First-principles data

Formula, Symmetry, System, Functional, Remark, Result, experiment
rhombohedral CaY₂CrO₆, No. 148, under 12 GPa pressure, PET-OMat-S (machine-learned potential), -, mean atomic volume 11.9 A^3/atom, -
cubic Fe₅Mn₃, No. 229, -, DFT (LDA), -, density of states within about 0.2 eV of the Fermi energy 1.367 states/eV per atom; spin polarization ratio near the Fermi energy 51.59 %; max. atomic spin moment ms 2.015 Bohr magnetons, -
monoclinic HfTi₂NbSi₈, No. 6, -, PET-OMAD-S (machine-learned potential), -, bulk modulus B 138 GPa, -
trigonal ordered Hg₀.₁₂₅Cd₀.₈₇₅S₀.₇₅Te₀.₂₅, No. 156, -, DFT-PBEsol, -, E_form -0.47 eV per atom, -
trigonal HfZr₂S₆, No. 164, -, DFT-PBE, -, mean atomic volume 20.3 A^3/atom, -
trigonal magnesium orthogermanate (Mg₂GeO₄), No. 164, under biaxial strain of -0.5% in the (0001) plane, DFT-PBE, -, CBM effective mass 0.37 m₀, -
monoclinic ordered Ge₀.₅Si₀.₅O₂, No. 14, -, DFT (LDA), -, directionally averaged hole effective mass (harmonic mean) 1.254 m₀, -
orthorhombic Ta₂NbSbO₁₀, No. 38, -, DFT (LDA), -, theoretical smallest direct gap 2.742 eV, -
CoNiGeSi, Pmn21, -, DFT (LDA), -, density of states within about 0.2 eV of the Fermi energy 0.353 states/eV per atom, -
monoclinic Au₃CuSn₄, No. 12, -, PBEsol+D3(BJ), -, density of states within about 0.2 eV of the Fermi energy 0.336 states/eV per atom, -
hexagonal Zr₆TiTe₂, No. 189, -, DFT-PBEsol, -, E_form -0.48 eV per atom, -
Au3Ag2Sn, C2/m, -2.4% biaxial strain in the (001) plane, DFT (LDA), -, theoretical VBM–CBM gap 0.00 eV, -
hexagonal Cd₃B₂Sn₃C₂, No. 187, -, AM05, -, mean atomic volume 17.5 A^3/atom, -
rhombohedral ordered Ge₀.₂₅Si₀.₇₅, No. 160, under biaxial strain of -1.2% in the (0001) plane, MACE-MPA-0 (machine-learned potential), -, "energy difference ΔE with respect to the unstrained lattice 3.573 meV per atom; average in-plane normal stress (+ tensile, − compressive) -2.306 GPa", -
orthorhombic dimolybdenum carbide, -, under biaxial strain of +2% in the (001) plane, DFT-PBEsol, -, theoretical VBM–CBM gap 0.00 eV, "unstrained Mo2C (Pbcn): band gap 0 eV (a metal, no gap)"
trigonal ZrSiC₂, No. 156, -, HSEsol, -, theoretical VBM–CBM gap 1.06 eV, -
monoclinic GeHfO₄, No. 4, -, DFT-r2SCAN, -, CBM effective mass 0.68 m₀, -
hexagonal ordered MoSe₀.₅Te₁.₅, No. 187, under biaxial strain of -0.5% in the (0001) plane, PBE0@PBE, -, theoretical smallest direct gap 1.700 eV, -
rhombohedral Ni₃Fe, No. 166, "+1% (11-20) biaxial strain, out-of-plane dimension fixed", DFT (LDA), -, magnetic moment 1.11 μB/atom, "unstrained Ni3Fe (Cu3Au type, Pm-3m): saturation moment per atom 1.2 μB (ordered, approximate)"
hexagonal CuCd₄As₃, No. 187, -, DFT-PBEsol, -, E_form 0.13 eV per atom, -
orthorhombic ordered Si₀.₅Sn₀.₅O₂, No. 65, -, DFT-HSE06, -, theoretical smallest direct gap 3.639 eV, -
orthorhombic In₃PAsSb, No. 44, -, PET-MAD-S 1.6 (machine-learned potential), -, E_form -0.30 eV per atom, -
Cr3Ge, Pm-3m, -1.5% biaxial strain in the (111) plane, MACE-MPA-0 (machine-learned potential), -, "energy difference ΔE with respect to the unstrained lattice 5.419 meV per atom; average in-plane normal stress (+ tensile, − compressive) -4.876 GPa", -
tetragonal Co₂NiIn, No. 139, under biaxial strain of +2.4% in the (001) plane, rVV10, -, mean atomic volume 13.5 A^3/atom, -
hexagonal Pd₂RuNiGe₂, No. 187, -, DFT-PBEsol, -, E_form -0.28 eV per atom, -
rhombohedral TaCo₃, No. 166, "uniaxial ε_[0001] = +4.5%, ε⊥ = 0", DFT-PBE, doubtful, energy difference ΔE with respect to the unstrained lattice 31.16 meV per atom, -
hexagonal MoFeCo₂P₂, No. 189, +2% axial strain in the [0001] direction, DFT-PBE, -, magnetic moment 0.42 μB/atom, -
trigonal ZrMoCN, No. 156, -, PET-MAD-S 1.6 (machine-learned potential), -, Hill shear modulus 166.4 GPa; VRH-averaged elastic modulus E 406.8 GPa; elastic stiffness coefficient c11 424.7 GPa; elastic stiffness coefficient c12 82.39 GPa; elastic stiffness coefficient c13 172.2 GPa; elastic stiffness coefficient c33 536.0 GPa, -
orthorhombic LiLaVAs₂, No. 47, -, PET-OMat-S (machine-learned potential), without LO-TO splitting, ω_max(Γ) 441 1/cm, -
orthorhombic Cu₃Zn, No. 47, -, RPBE, -, density of states within about 0.2 eV of the Fermi energy 0.304 states/eV per atom; ⟨vF⟩ 9.398 10⁵ m/s, -
orthorhombic ordered BaZr₀.₅Ti₀.₅O₃, No. 25, -, DFT-PBEsol, -, mean atomic volume 14.0 A^3/atom, -
silicon (Si), -, -, DFT-PBE, -, mean atomic volume 20.4 A^3/atom, volume 20.02 Å³/atom (diffraction)